DFT results

compound, symmetry, case, theory, remark, result, experiment
ZrWC, P3m1, "Ti on the Zr site (Ti(Zr)), 1 in 9", PBE, -, lattice parameter along the a axis 3.127 Å; c lattice constant 5.056 Å; average of the 3 shortest interatomic distances from the doping site 2.179 Å; relative change in volume per atom -1.348 %, -
zirconium silicon telluride (ZrSiTe), P4/nmm, "nanosheet, 2 layers", SevenNet-l3i5+D3(BJ) (machine-learned potential), -, energy of cleavage 0.90 J/m^2, -
ordered CrICl0.5Br1.5, -, nanosheet, r2SCAN, -, magnetic moment 0.75 μB/atom, -
NaScZn4N4, P2/m, -, RPBE, -, theoretical largest spacing between adjacent energy levels near the Fermi level 1.133 eV; theoretical ε(lowest unoccupied) − ε(highest occupied) 1.133 eV, -
Sc5GaN6 (100), C2/m, 13.5 Å film, PBE, -, E_vac − E_VBM 3.50 eV, -
SrBiO2Br (100), Cmcm, 5.9 Å film, MACE-MPA-0 (machine-learned potential), -, surface formation energy 0.69 J/m^2, -
ordered Zr0.75Ti0.25N, P4/mmm, "Hf on the Zr site (Hf(Zr)) (site 1 of 2), under +0.75% of biaxial strain in the (001) plane, 1 in 12", PW91, doubtful: it includes the strain energy of another functional's geometry, substitutional energy 0.06 eV, -
Be2LaYO5, Cc, -, LDA, doubtful, electron band mass 2.13 m_e, -
iron rhodium (FeRh), -, "slab cut parallel to the (110) plane, about 10 Å thick, with Al for the outermost Fe", PBEsol, -, mean density of states in a window of roughly ±0.2 eV centred on E_F 0.779 states/eV per atom; spin polarization around the Fermi energy -48.25 %; maximum local spin moment 3.146 μB, -
ordered InP0.75As0.125Sb0.125, Cm, -, AM05, -, E_form -0.18 eV per atom, -
Hf4PdCd (100), C2/m, 5.9 Å film, PET-MAD-S 1.6 (machine-learned potential), -, surface formation energy 2.86 J/m^2, -
Bi5SbTe9, Cm, "nanosheet, 1 layer", PBE+D3(BJ), -, E_vac − E_VBM 5.22 eV, -
TiTaSi4 (110), F222, 4.1 Å film, PBEsol, -, mean density of states in a window of roughly ±0.2 eV centred on E_F 0.697 states/eV per atom, -
ordered Cd0.5Zn0.5S0.5Se0.5 (11-20), P3m1, 8.2 Å film, HSE06, -, E_vac − E_VBM 6.49 eV, -
FeCoNi (100), I4mm, 3.7 Å film, PBEsol, -, mean density of states in a window of roughly ±0.2 eV centred on E_F 1.215 states/eV per atom; spin polarization around the Fermi energy -73.67 %; maximum local spin moment 2.804 μB, -
lithium cyanamide (Li2CN2), I4/mmm, -, PBE, -, lattice parameter along the a axis 3.700 Å; c lattice constant 8.725 Å; density ρ 1.499 g/cm³; mean nearest-neighbor separation 1.573 Å; smallest interatomic separation 1.237 Å, "a = 3.687, c = 8.668 Å (X-ray diffraction), density 1.51 g/cm³ (tetragonal)"
nickel monoaluminide (NiAl), R-3m, "Pt on the Ni site (Pt(Ni)), under +1.6% of biaxial strain in the (0001) plane ({111} on the underlying cubic axes), 1 in 16", PBEsol, doubtful: it includes the strain energy of another functional's geometry, substitutional energy -0.96 eV, -
cubic cadmium fluoride (111), -, 12.5 Å film, r2SCAN, -, mean nearest-neighbor separation 2.341 Å; slab thickness between the outermost nuclei 10.96 Å; smallest interatomic separation 2.341 Å, -
B2Al2AsPSb2, R3m, -, PW91, doubtful: it includes the strain energy of another functional's geometry, alloy formation enthalpy from the R3m parent compounds BAlAsSb and BAlPSb 2.677 meV atom⁻¹, -
ordered Mg0.25Cd0.25Zn0.5O, Pm, "P on the O site (P(O)) (next to 1 Cd, 2 Mg and 1 Zn), 1 in 16", PBEsol, -, lattice parameter along the a axis 5.905 Å; lattice constant b 3.363 Å; c lattice constant 5.524 Å; average of the 4 shortest interatomic distances from the doping site 2.422 Å; relative change in volume per atom 2.262 %, -
HfMoO5, Cm, -, r2SCAN, "doubtful: the cells may differ in a second way, such as a distortion that only some of them made, so their differences needn't come from the stated change", theoretical E_g 1.02 eV, -
TiTaAl2, Amm2, "neutral Ta vacancy (V(Ta)) (site 3 of 3), 24-atom cell", PBEsol, -, mean density of states in a window of roughly ±0.4 eV centred on E_F 0.721 states/eV per atom, -
NbMoN2, P-6m2, -, PBE, -, bulk modulus B_0 326 GPa, -
ordered Sn0.5Ge0.5N (010), Ima2, 11.5 Å film, r2SCAN, -, electron affinity (EA) 3.71 eV, -
IrCo, P6_3/mmc, -, PBE, not the ground state, mean density of states in a window of roughly ±0.2 eV centred on E_F 1.401 states/eV per atom; average Fermi velocity 3.132 10⁵ m/s; spin polarization around the Fermi energy -14.57 %; maximum local spin moment 1.530 μB, -
SrMg2FeH8, P-3m1, "Ga on the Mg site (Ga(Mg)), 1 in 6", PW91, doubtful, net μ_spin per cell 0.428 μB; maximum local spin moment 0.087 μB, -
In2NP (11-20), R3m, 7.6 Å film, SevenNet-l3i5 (machine-learned potential), -, surface formation energy 0.50 J/m^2, -
rhombohedral lanthanum aluminate, R-3c, -, PBE, -, low-frequency dielectric constant 29.4, "static permittivity 24 (rhombohedral perovskite, approximate value)"
calcium hydride fluoride (CaHF), F-43m, "(110) surface plane, 11.6 Å film", r2SCAN, -, electron affinity (EA) 0.56 eV, -
MoSeTe, P2_1/m, -, PBE+D3(BJ), -, mean interlayer distance 6.461 Å, -
Ta6CN2, P-31m, -, PBE, -, lattice parameter along the a axis 5.343 Å; c lattice constant 4.952 Å, -
Pb2ZnO3, P4mm, "Tl on the Pb site (Tl(Pb)) (site 1 of 4), 12.5% Tl", rSCAN, doubtful, net μ_spin per cell 0.377 μB; maximum local spin moment 0.037 μB, -